First-principles data

* scacchite (MnCl<sub>2</sub>) in R-3m: vdW-DF2 calculated energy gap 2.05 eV
* rock-salt CsF in Fm-3m, on the r2SCAN structure: G0W0 from r²SCAN, plus r²SCAN's shift by spin-orbit coupling calculated energy gap 9.04 eV [measured: band gap = 10.0 eV]
* Cs4Ge(P2Se6)2 in Pca21: r²SCAN+D4 calculated energy gap 1.66 eV [measured: Cs4Ge(P2Se6)2 (orthorhombic): band gap = 2.0 eV]
* Ba<sub>2</sub>EuSbO<sub>6</sub> in Fm-3m: PBE+D3 calculated energy gap 0.00 eV
* beryllium telluride (BeTe) in F-43m: r2SCAN calculated energy gap 2.36 eV [measured: band gap = 2.8 eV (zinc blende, 300 K, indirect, optical reflection)]
* sodium ytterbium sulfide (NaYbS<sub>2</sub>) in R-3m: LDA calculated energy gap 0.00 eV [measured: band gap = 2.7 eV (optical absorption)]
* hexagonal P<sub>4</sub>O<sub>10</sub> in R3c: rev-vdW-DF2 calculated energy gap 5.48 eV [measured: P4O10 (amorphous): optical gap = 8.6 eV (UV absorption edge)]
* K4Ge(P2S6)2 in C2/c, on the r2SCAN+rVV10 structure: G0W0 from r²SCAN, plus r²SCAN's shift by spin-orbit coupling calculated energy gap 3.95 eV [measured: K4Ge(P2S6)2 (monoclinic): band gap = 3.0 eV (single crystal)]